Computed values

* Ca₄FeNi₂C₅ (C2/m), +3% biaxial strain in the (001) plane, other dimensions held: PBEsol (remark: not the ground state; doubtful) energy relative to the unstrained cell 14.26 meV/atom
* Co₂AlSi₂ (P-3m1), +2.25% shear strain between [1-100] and [11-20]: r2SCAN density of states within about 0.2 eV of the Fermi level 0.285 states/eV per atom, energy relative to the unstrained cell 2.350 meV/atom, shear stress 2.784 GPa
* HfCoGa₂ (Cmcm), +1% biaxial strain in the (100) plane: vdW-DF density of states within about 0.2 eV of the Fermi level 0.439 states/eV per atom
* Ta3Ni4Cu (Pmmm): MACE-MPA-0 (machine-learned potential) (remark: without LO-TO splitting) highest zone-center phonon 208 cm-1
* TiWAs (P-62m): MACE-MPA-0 (machine-learned potential) volume 16 Å³/atom
* ZnTlN₃O₆ (R3): HSE06 (remark: doubtful) hole mass (harmonic mean over directions) 1.482 m_e
* C₁₈H₁₄O₂S₂ (P-1), at 1 GPa: r²SCAN+D3(BJ) lowest optical phonon at the zone centre (negative if imaginary) 59.60 cm⁻¹
* C₁₀H₂₄Cu₂N₄O₈ (P-1), at 1 GPa: r²SCAN+D4 (remark: not the ground state) volume 8 Å³/atom [lab value: C10H24Cu2N4O8 (P-1) at ambient pressure: volume 8.57 Å³/atom (123 K, diffraction)]
* VTi₅C₆ (C2/m), +1.5% biaxial strain in the (100) plane, other dimensions held: GFN1-xTB (tight binding) energy relative to the unstrained cell 8.165 meV/atom, mean in-plane stress, positive in tension 8.632 GPa
* Y₃NiIn₅ (P-62m): PBEsol bulk modulus 77 GPa
* ZnInPTe (R3m): r2SCAN hole mass (harmonic mean over directions) 0.196 m_e, shear modulus (Hill average) 29.15 GPa, Young's modulus (Hill average) 75.03 GPa, elastic constant C11 106.3 GPa, elastic constant C12 39.34 GPa
* MoAu₃ (R-3m): HSEsol mean Fermi velocity 6.720 10⁵ m/s, shear modulus (Hill average) 32.19 GPa, Young's modulus (Hill average) 91.71 GPa, elastic constant C11 271.1 GPa, elastic constant C12 226.5 GPa, elastic constant C13 140.3 GPa
* MnFeSe2 (P-4m2), -1.5% uniaxial strain along [001]: HSE06+D3(BJ) computed band gap 0.0 eV
* CdHg3Mg4S2Se6 (Cm), -2% uniaxial strain along [010]: PBEsol (remark: doubtful: the gap is so narrow that the bands may be inverted) electron effective mass 0.06 m_e
* AgSe (I4/m), +1.2% uniaxial strain along [001]: PET-OMAD-S (machine-learned potential) volume 24 Å³/atom
* CoPtNi₃Al₃ (Amm2), +0.5% biaxial strain in the (010) plane: HSE06 density of states within about 0.2 eV of the Fermi level 0.380 states/eV per atom, energy relative to the unstrained cell 0.744 meV/atom, mean in-plane stress, positive in tension 1.766 GPa
* BaMg₂LaFe (P4/mmm): SevenNet-l3i5 (machine-learned potential) lowest optical phonon at the zone centre (negative if imaginary) -65.92 cm⁻¹
* HfInSe₂ (R-3m): PET-OMat-S (machine-learned potential) elastic constant C44 3.78 GPa, Poisson's ratio (Hill average) 0.331
* WPd₄ (R-3m): HSE06 computed band gap 0.0 eV
* CdSnSTe (P21/m): PBEsol volume 25 Å³/atom
* Ti₃GaN (Cmcm): MACE-MPA-0 (machine-learned potential) lowest optical phonon at the zone centre (negative if imaginary) 123.4 cm⁻¹
* ordered Cd₀.₅Hg₀.₅S₀.₂₅Te₀.₇₅ (P3m1), +0.5% biaxial strain in the (0001) plane: PBE0-1/3+SOC computed smallest direct gap 1.075 eV, energy relative to the unstrained cell 0.395 meV/atom, mean in-plane stress, positive in tension 0.397 GPa
* RbAuF₄ (P4/mmm), at 10 GPa: r2SCAN lattice constant a 4.083 Å, lattice constant c 6.041 Å, density 5.909 g/cm³, mean distance to the nearest neighbour 2.170 Å, longest distance from Au to its first shell of neighbours 2.042 Å, change in volume -12.81 % [lab value: RbAuF4 (KBrF4 type, I4/mcm) at ambient pressure: density 5.25 g/cm³ (powder, X-ray density)]
* NaLiZnS2 (P3m1), -0.75% biaxial strain in the (0001) plane: HSE06 computed smallest direct gap 3.090 eV, hole mass (harmonic mean over directions) 0.753 m_e [lab value: unstrained NaLiZnS2 (alloy, P-3m1): band gap 3.41 eV (UV-Vis transmission)]
* C24H20ClNO2Te2 (P-1): HSE06+D3(BJ) computed band gap 1.4 eV
* ordered Rb₁.₅Cs₀.₅AgBi (Pm): PBEsol formation energy -0.3 eV/atom
* Cs₃SO₄H (P-43m), +2% uniaxial strain along [111]: DD-PBE0 computed band gap 5.6 eV
* Rb₃NbO₈ (I-42m): MACE-MPA-0 (machine-learned potential) volume 18 Å³/atom
* cubic SrTiO₃: LAK volume 12 Å³/atom [lab value: volume 11.85 Å³/atom (diffraction)]
* FeCo₂Ga (Fm-3m): LDA magnetic moment 1.2 μB/atom [lab value: saturation moment per atom 1.292 μB]
* MgZn5S6 (C222): HSE06 electron effective mass 0.21 m_e
* Mo₄IrCoSi₂ (P-4m2): r2SCAN elastic constant C13 209.1 GPa, elastic constant C33 343.2 GPa, elastic constant C44 69.50 GPa, largest spin moment on one atom 1.462 μB, Poisson's ratio (Hill average) 0.374, longitudinal speed of sound in a polycrystal 5.796 km/s